DFT results

Task: estimate the r²SCAN result for Ba1 Cd2 Sr1 Zn2 [P-3m1, trigonal] (remark: doubtful).
Answer: electronic density of states near the Fermi level (within about 0.2 eV) 0.808 states/eV per atom

Task: estimate the SCAN+rVV10 result for Au1 Sb1 Sn2 [R-3m, rhombohedral] (biaxial ε_∥ = +2%, (0001) plane).
Answer: electronic density of states near the Fermi level (within about 0.2 eV) 0.465 states/eV per atom, ⟨v_F⟩ 9.298 10⁵ m/s, strain energy 4.095 meV per atom and average in-plane stress (σ_xx + σ_yy)/2 (tensile > 0) 1.264 GPa

Q: What does LDA give for Cu2 Mg1 O5 Zn2 [R3m, rhombohedral] (in the MgCd2Zn2O5 lattice)?
A: The electronic density of states near the Fermi level (within about 0.2 eV) is 0.690 states/eV per atom.

Task: estimate the HSE06 result for Sn2PbSi [R3m].
Answer: electronic density of states near the Fermi level (within about 0.2 eV) 0.111 states/eV per atom

Task: estimate the r²SCAN result for SrMgZn2 [Amm2].
Answer: electronic density of states near the Fermi level (within about 0.2 eV) 0.506 states/eV per atom, ⟨v_F⟩ 6.129 10⁵ m/s, free-carrier plasma energy averaged over all directions 5.116 eV and orientationally averaged ρλ figure of merit 14.48 10⁻¹⁶ Ω m²

Task: estimate the LDA result for Ag3 La4 Zn1 [P4/mmm, tetragonal] (external pressure of 2 GPa).
Answer: electronic density of states near the Fermi level (within about 0.2 eV) 1.042 states/eV per atom

Q: What does optB88-vdW give for C1 Ge2 Sn3 [I-4m2, tetragonal] (uniaxial [001] strain of +1%)?
A: The electronic density of states near the Fermi level (within about 0.2 eV) is 0.131 states/eV per atom.

Q: What does PBEsol give for A15 Ta3Au [Pm-3n]?
A: The electronic density of states near the Fermi level (within about 0.2 eV) is 1.469 states/eV per atom.

Q: What does r2SCAN+SOC give for Ru1 Ti4 [I4/m, tetragonal] (in the Zr4Ru lattice)?
A: The electronic density of states near the Fermi level (within about 0.2 eV) is 1.535 states/eV per atom.

Task: estimate the WC result for Mg1 Sr1 Zn3 [I-4m2, tetragonal].
Answer: electronic density of states near the Fermi level (within about 0.2 eV) 0.551 states/eV per atom

Q: What does PBEsol give for C1 Ge1 Si1 [C2/m, monoclinic]?
A: The electronic density of states near the Fermi level (within about 0.2 eV) is 0.089 states/eV per atom.

Q: What does AM05 give for Hf1 Pb1 Zr1 [P4/nmm, tetragonal]?
A: The electronic density of states near the Fermi level (within about 0.2 eV) is 0.755 states/eV per atom.

Task: estimate the r²SCAN result for Hf2 N1 Zr1 [Cmmm, orthorhombic] (uniaxial [010] strain of +1.2%).
Answer: electronic density of states near the Fermi level (within about 0.2 eV) 0.428 states/eV per atom, ⟨v_F⟩ 4.176 10⁵ m/s, strain energy 1.761 meV per atom and uniaxial tensile stress (negative in compression) 2.621 GPa

Q: What does r²SCAN give for In3 Li1 [Pm-3m, cubic] (remark: doubtful: the k-mesh, or the interpolation on it, may be too coarse)?
A: The electronic density of states near the Fermi level (within about 0.2 eV) is 0.415 states/eV per atom and the ⟨v_F⟩ is 11.42 10⁵ m/s.

Task: estimate the r²SCAN result for LaZrSi3 [P63/mmc].
Answer: electronic density of states near the Fermi level (within about 0.2 eV) 0.229 states/eV per atom

Task: estimate the optB86b-vdW result for O1 Sc3 [P6322, hexagonal].
Answer: electronic density of states near the Fermi level (within about 0.2 eV) 1.431 states/eV per atom

Q: What does r²SCAN give for As1 La2 Se1 [P4/mmm, tetragonal]?
A: The electronic density of states near the Fermi level (within about 0.2 eV) is 0.392 states/eV per atom, the ⟨v_F⟩ is 6.643 10⁵ m/s, the free-carrier plasma energy averaged over all directions is 4.070 eV, the bare in-plane plasma frequency ω_p,ab is 4.046 eV, the c-axis Drude plasma frequency is 4.118 eV and the orientationally averaged ρλ figure of merit is 20.87 10⁻¹⁶ Ω m².

Q: What does r²SCAN give for In1 N1 Ti2 [R-3m, rhombohedral] (in the Hf2InN lattice)?
A: The electronic density of states near the Fermi level (within about 0.2 eV) is 0.638 states/eV per atom and the ⟨v_F⟩ is 2.838 10⁵ m/s.

Task: estimate the WC result for Pd2 Sc1 Zn1 [P4/mmm, tetragonal].
Answer: electronic density of states near the Fermi level (within about 0.2 eV) 0.642 states/eV per atom and ⟨v_F⟩ 3.829 10⁵ m/s

Q: What does HISS give for Fe1 Mn1 Zn4 [P4/mmm, tetragonal] (uniaxial [100] strain of +1.6%)?
A: The electronic density of states near the Fermi level (within about 0.2 eV) is 0.219 states/eV per atom, the spin polarization near E_F is -16.05 %, the largest single-site spin moment (m_max) is 4.340 μB, the strain energy is 1.453 meV per atom and the uniaxial tensile stress (negative in compression) is 1.277 GPa.

Task: estimate the vdW-DF-cx result for ScSbSe [P4/nmm].
Answer: electronic density of states near the Fermi level (within about 0.2 eV) 0.415 states/eV per atom

Task: estimate the r²SCAN result for Ca1 Ga1 Ge1 Rh3 [P-6m2, hexagonal].
Answer: electronic density of states near the Fermi level (within about 0.2 eV) 0.449 states/eV per atom, free-carrier plasma energy averaged over all directions 5.646 eV, bare in-plane plasma frequency ω_p,ab 3.079 eV, c-axis Drude plasma frequency 8.756 eV, orientationally averaged ρλ figure of merit 11.71 10⁻¹⁶ Ω m² and basal-plane resistivity scaling figure of merit (ρ_0λ) 30.33 10⁻¹⁶ Ω m²

Task: estimate the LDA result for rutile-type ruthenium(IV) oxide.
Answer: electronic density of states near the Fermi level (within about 0.2 eV) 0.575 states/eV per atom

Task: estimate the r2SCAN+D3(BJ) result for Mo2 V3 [I4/mmm, tetragonal] (in the Ti3Mo2 lattice).
Answer: electronic density of states near the Fermi level (within about 0.2 eV) 1.092 states/eV per atom

Task: estimate the rMS-RPBEl result for Co1 Hf1 Zn1 [Cmcm, orthorhombic].
Answer: electronic density of states near the Fermi level (within about 0.2 eV) 0.529 states/eV per atom

Task: estimate the WC result for Pt1 Ta1 [P4/nmm, tetragonal].
Answer: electronic density of states near the Fermi level (within about 0.2 eV) 0.471 states/eV per atom and ⟨v_F⟩ 5.541 10⁵ m/s

Task: estimate the HSE06 result for Al2 Ni3 Sn1 [P-3m1, trigonal].
Answer: electronic density of states near the Fermi level (within about 0.2 eV) 0.221 states/eV per atom, G_H 57.40 GPa, Hill-averaged Young's modulus 153.9 GPa, C11 260.3 GPa, C12 113.5 GPa and C13 113.7 GPa

Q: What does optB86b-vdW give for N2 Ti1 W2 Zr1 [Amm2, orthorhombic]?
A: The electronic density of states near the Fermi level (within about 0.2 eV) is 0.689 states/eV per atom.

Task: estimate the PBEsol result for yttrium nickel borocarbide (YNi2B2C) [I4/mmm, tetragonal] (biaxial ε_∥ = +2.4%, (100) plane).
Answer: electronic density of states near the Fermi level (within about 0.2 eV) 0.520 states/eV per atom, free-carrier plasma energy averaged over all directions 4.508 eV, orientationally averaged ρλ figure of merit 10.30 10⁻¹⁶ Ω m², strain energy 9.907 meV per atom and average in-plane stress (σ_xx + σ_yy)/2 (tensile > 0) 6.177 GPa
In experiments on unstrained YNi2B2C (I4/mmm), the plasma energy is 4.25 eV (by reflectance and electron energy loss).

Q: What does PBEsol give for Ag1 Cu1 Ga1 Ir1 [F-43m, cubic] (in the IrPdCuGa lattice)?
A: The electronic density of states near the Fermi level (within about 0.2 eV) is 0.355 states/eV per atom, the ⟨v_F⟩ is 7.563 10⁵ m/s, the free-carrier plasma energy averaged over all directions is 6.909 eV and the orientationally averaged ρλ figure of merit is 8.844 10⁻¹⁶ Ω m².

Q: What does PBEsol give for Ga3NPSb [P3m1] (at 2 GPa)?
A: The electronic density of states near the Fermi level (within about 0.2 eV) is 0.197 states/eV per atom.

Task: estimate the HSE06 result for Nb1 Si1 Zr1 [Ima2, orthorhombic] (in the ZrWSi lattice).
Answer: electronic density of states near the Fermi level (within about 0.2 eV) 0.486 states/eV per atom